{"compound": "MgCdZn2Te3S", "space_group": "Cm", "method": "PET-OMAD-S (machine-learned potential)", "E_form [eV/atom]": -0.56}
{"compound": "ZrAuIn", "space_group": "F-43m", "method": "DFT (r2SCAN)", "theoretical density [g/cm3]": 9.895, "mean nearest-neighbour distance [angstrom]": 2.801, "a [angstrom]": 6.468, "⟨d⟩ from the Zr site to its 4 NNs [angstrom]": 2.801}
{"compound": "tetragonal Bi1 Ca4 I1 S2", "space_group": "I4/mmm, no. 139", "method": "hybrid DFT (HSE06)", "average volume per atom [Å3/atom]": 29.0}
{"compound": "kesterite Cu2ZnSnSe4", "space_group": "I-4, no. 82", "system": "under 1.5 GPa pressure", "method": "PET-OMAD-S (machine-learned potential)", "average volume per atom [Å3/atom]": 22.1, "observed": "Cu2ZnSnSe4 (I-42m) at ambient pressure: volume = 22.93 Å³/atom (diffraction)"}
{"compound": "TiCu3", "space_group": "P4/mmm", "method": "DFT-LDA", "density of states within about 0.4 eV of the Fermi energy [states/eV per atom]": 1.455, "largest atomic spin magnetic moment [μB]": 0.001}
{"compound": "rhombohedral cadmium zinc telluride (CdZnTe2)", "space_group": "R3m, no. 160", "system": "+2.25% [1-100]/[0001] shear strain", "method": "PBEsol+D3(BJ)", "strain energy E_s [meV atom⁻¹]": 0.719, "shear stress [GPa]": 0.341}
{"compound": "tetragonal scandium aluminum nitride (ScAlN2)", "space_group": "P4/mmm, no. 123", "system": "under 3 GPa pressure", "method": "vdW-DF3-opt1", "average volume per atom [Å3/atom]": 9.9}
{"compound": "SrPtO3", "space_group": "Imma", "method": "DFT (r2SCAN)", "E_form [eV/atom]": -1.65}
{"compound": "L12 Fe3Ga", "method": "PBEsol+DMFT", "computed band gap E_g [eV]": 0.00}
{"compound": "tetragonal hafnium nickel silicide (HfNi2Si2)", "space_group": "I4/mmm, no. 139", "system": "under 10 GPa pressure", "method": "PET-MAD-S 1.6 (machine-learned potential)", "lowest zone-center optical phonon frequency (negative if imaginary) [cm⁻¹]": 162.8}
{"compound": "orthorhombic Ge2 La1 Mn2 N1", "space_group": "Cmmm, no. 65", "method": "DFT (PBEsol)", "distance from La to its farthest first-shell neighbor [angstrom]": 3.406}
{"compound": "InAl3P3Sb", "space_group": "Pmm2", "system": "+1.5% biaxial strain in the (001) plane", "method": "hybrid DFT (HSE06)", "computed direct gap E_g,dir [eV]": 1.590, "strain energy E_s [meV atom⁻¹]": 3.682, "direction-averaged in-plane stress σ_ip (positive for tension) [GPa]": 1.633}
{"compound": "hexagonal H1 I1 S1 Sr1", "space_group": "P63mc, no. 186", "system": "lattice parameters set to SrHSBr values", "method": "DFT (r2SCAN)", "remark": "without LO-TO splitting", "highest-frequency Γ mode without LO–TO splitting [cm⁻¹]": 2704}
{"compound": "cubic YZrLi2 intermetallic", "space_group": "Fm-3m, no. 225", "method": "DFT (PBEsol)", "remark": "without LO-TO splitting", "highest-frequency Γ mode without LO–TO splitting [cm⁻¹]": 363}
{"compound": "monoclinic calcium gallium oxide (CaGa2O4)", "space_group": "P21/m, no. 11", "system": "lattice parameters set to CaAl2O4 values", "method": "hybrid DFT (HSE06)", "computed band gap E_g [eV]": 5.93}
{"compound": "Al4N3P", "space_group": "I-42m", "method": "DFT (PBEsol)", "lowest zone-center optical phonon frequency (negative if imaginary) [cm⁻¹]": 230.4}
{"compound": "hexagonal W", "space_group": "P6/mmm, no. 191", "method": "DFT (r2SCAN)", "lowest zone-center optical phonon frequency (negative if imaginary) [cm⁻¹]": -230.1}
{"compound": "Ta4NbTiC3", "space_group": "P3m1", "method": "DFT (r2SCAN)", "E_form [eV/atom]": -0.72}
{"compound": "tetragonal Ge1 Si1", "space_group": "P4322, no. 95", "system": "-1.2% uniaxial strain parallel to [001]", "method": "GFN1-xTB (tight binding)", "strain energy E_s [meV atom⁻¹]": 0.844, "σ_uniaxial (tensile > 0) [GPa]": -0.954}
{"compound": "tetragonal YTi2Rh3 intermetallic", "space_group": "P4/mmm, no. 123", "method": "r2SCAN+SOC", "density of states within about 0.2 eV of the Fermi energy [states/eV per atom]": 0.648}
{"compound": "rhombohedral francium potassium fluoride (FrKF2)", "space_group": "R-3m, no. 166", "system": "-1.2% (0001) biaxial strain", "method": "DFT (PBEsol)", "static dielectric constant": 8.8}
{"compound": "tetragonal Fe2Co intermetallic", "space_group": "I4/mmm, no. 139", "system": "under 16 GPa pressure", "method": "HISS", "average volume per atom [Å3/atom]": 11.0}
{"compound": "Ir2AgZn3", "space_group": "Cmmm", "method": "PET-OMAD-S (machine-learned potential)", "B_0 [GPa]": 181}
{"compound": "CsCl-type ZrZn", "method": "RPA@r2SCAN", "E_form [eV/atom]": -0.31}